Calculated properties

When MgScGaO4 (No. 160) is calculated with r²SCAN, the calculated largest energy gap near the Fermi level is 3.652 eV and the calculated occupied-unoccupied gap is 3.652 eV.

When a neutral Zn vacancy in Mg2CdZn3O6 (R3) (24-atom cell) is calculated with HSE06+D3(BJ), the calculated largest energy gap near the Fermi level is 1.677 eV, the calculated occupied-unoccupied gap is 0.000 eV, the total spin moment per cell is 2 μ_B and the maximum local spin moment is 0.592 μ_B.

Experiment gives CsAuI3 (I4/mmm) an optical gap of 1.31 eV (distorted perovskite, optical reflectivity). When tetragonal CsAuI3 (I4/mmm) is calculated with PBE+D4, the calculated largest energy gap near the Fermi level is 0.473 eV and the calculated occupied-unoccupied gap is 0.380 eV.

When K substituting for Rb in RbCdScN2 (Pmm2) (1 in 6) is calculated with HSE06, the calculated largest energy gap near the Fermi level is 1.185 eV and the calculated occupied-unoccupied gap is 1.185 eV.

We ran PBEsol on the neutral V_Se defect in Cd2SSe (No. 115) (32-site supercell) and found that its calculated largest energy gap near the Fermi level is 1.511 eV and its calculated occupied-unoccupied gap is 1.511 eV.

When the neutral H_i defect in trisodium orthovanadate (No. 121) ((001)-oriented, in-plane biaxial strain of +2.4%, supercell size 32 atoms) is calculated with HSE06 (remark: doubtful), the calculated largest energy gap near the Fermi level is 2.654 eV.

We ran PBE on LaYNb2O8 (No. 5) and found that its calculated largest energy gap near the Fermi level is 3.683 eV and its calculated occupied-unoccupied gap is 3.683 eV.

In the lab, Te (P3221) shows a band gap of 0.33 eV. We ran revTPSS on trigonal Te (P3221) and found that its calculated largest energy gap near the Fermi level is 0.413 eV and its calculated occupied-unoccupied gap is 0.413 eV.

We ran PBE+D2 on MoSeTe (No. 187) and found that its calculated largest energy gap near the Fermi level is 0.547 eV and its calculated occupied-unoccupied gap is 0.547 eV.

We ran HSE06@PBE on the neutral V_Te defect in WMoSe2Te2 (No. 187) (24-site supercell) and found that its calculated largest energy gap near the Fermi level is 0.714 eV and its calculated occupied-unoccupied gap is 0.714 eV.

We ran revPBE+D3(BJ) on the Sn_As defect in Al6AsP2Sb3 (No. 8) (substitution level 1/4) and found that its calculated largest energy gap near the Fermi level is 0.471 eV and its calculated occupied-unoccupied gap is 0.000 eV.

We ran PBE on the Ti_Sc defect in ScInO3 (No. 148) (x_Ti = 25%) (remark: doubtful: the moment doesn't fit the electron count, so bands are partly filled on this k-mesh) and found that its calculated largest energy gap near the Fermi level is 2.766 eV and its calculated occupied-unoccupied gap is 0.000 eV.

We ran HSE06@PBE on the Se_S defect in NaLi2PS4 (No. 82) (substitution level 1/16) and found that its calculated largest energy gap near the Fermi level is 3.314 eV and its calculated occupied-unoccupied gap is 3.314 eV.

When VBrCl (No. 8) is calculated with PBE+D3(BJ), the calculated largest energy gap near the Fermi level is 1.245 eV and the calculated occupied-unoccupied gap is 1.245 eV.

We ran mBJ on Zn substituting for Al in InAlPAs (R3m) (1 in 7) and found that its calculated largest energy gap near the Fermi level is 1.980 eV and its calculated occupied-unoccupied gap is 0.000 eV.

We ran r2SCAN0 on Ba2SnTiO6 (Amm2) and found that its calculated largest energy gap near the Fermi level is 4.661 eV and its calculated occupied-unoccupied gap is 4.661 eV.

Measurements on undoped SiO2 (quartz, P3121) find a band gap of 9.0 eV (approximate). We ran RPBE on a neutral O vacancy (site 1 of 3) in SiO2 (I-4m2) (30-atom cell) and found that its calculated largest energy gap near the Fermi level is 5.011 eV and its calculated occupied-unoccupied gap is 5.011 eV.

We ran HSE06 on Pb substituting for Ga in GaAlN2 (R3m) (1 in 7) and found that its calculated largest energy gap near the Fermi level is 1.675 eV, its calculated occupied-unoccupied gap is 0.441 eV, its total spin moment per cell is 0.973 μ_B and its maximum local spin moment is 0.208 μ_B.

As measured, Li2ZnSnSe4 (monoclinic, Pc) has a band gap of 2.0 eV. We ran PBEsol on Li2ZnSnSe4 (I-4) and found that its calculated largest energy gap near the Fermi level is 1.401 eV and its calculated occupied-unoccupied gap is 1.401 eV.

In the lab, undoped CaI2 (P-3m1) shows a band gap of 6.0 eV. We ran HSE06 on the neutral H_i defect in calcium diiodide (No. 58) (24-site supercell) and found that its calculated largest energy gap near the Fermi level is 2.230 eV, its calculated occupied-unoccupied gap is 2.230 eV, its total spin moment per cell is 1 μ_B and its maximum local spin moment is 0.255 μ_B.

We ran PBEsol on the neutral V_O defect (site 3 of 4) in Si3GeO8 (No. 5) (48-site supercell) and found that its calculated largest energy gap near the Fermi level is 4.396 eV and its calculated occupied-unoccupied gap is 4.396 eV.

We ran HSE06@PBE on a neutral Ca-on-W antisite (site 2 of 2) in BaCaW2O8 (I-4) (24-atom cell) and found that its calculated largest energy gap near the Fermi level is 5.234 eV and its calculated occupied-unoccupied gap is 5.234 eV.

When undoped SiC (4H, P63mc) is measured, the band gap is 3.2 eV (300 K). We ran PBE on the In_Si defect (site 2 of 2) in 4H-carborundum (substitution level 1/16) and found that its calculated largest energy gap near the Fermi level is 1.681 eV and its calculated occupied-unoccupied gap is 0.000 eV.

When undoped MoTe2 (P63/mmc) is measured, the band gap is 0.94 eV (room-temperature photoluminescence). We ran HSEsol on the neutral Mo_Te defect in hexagonal molybdenum(IV) telluride ((0001)-oriented, in-plane biaxial strain of +1%, supercell size 24 atoms) and found that its calculated largest energy gap near the Fermi level is 0.211 eV and its calculated occupied-unoccupied gap is 0.000 eV.